According to r2SCAN, A15 V3Sn ((111)-plane biaxial strain: -0.5%) has a volume per atom of 15 Å³ per atom. Experimentally, unstrained V3Sn (Pm-3n) has a volume of 15.39 Å³/atom (diffraction). At the PET-OMat-S (machine-learned potential) level, ZrTi3B2 (P-1) shows a volume per atom of 14 Å³ per atom. According to HSE06, C19Cr2Fe3O19Sb2 (#2) has a calculated energy gap of 2.8 eV. According to r2SCAN, Ca2In (#62) ((001)-plane biaxial strain: +1%) has a maximum distance from Ca to its first-shell neighbors of 4.090 angstrom and a strain along the (001) plane normal of -0.553 %. According to PET-MAD-S 1.6+D3(BJ) (machine-learned potential), cubic perovskite RbCdF3 has a volume per atom of 17 Å³ per atom. According to LAK, Ni2Au4Cu3Sn3 (P3m1) (remark: doubtful: the cells may differ in a second way, such as a distortion that only some of them made, so their differences needn't come from the stated change) has a density of electronic states g(E) within roughly 0.4 eV on either side of the Fermi level of 0.418 states/eV per atom. According to r2SCAN, LiPtSn (#216) has a K0 of 89 GPa. At the HSE06 level, Sr2TiBiS6 (#148) shows a calculated energy gap of 0.0 eV.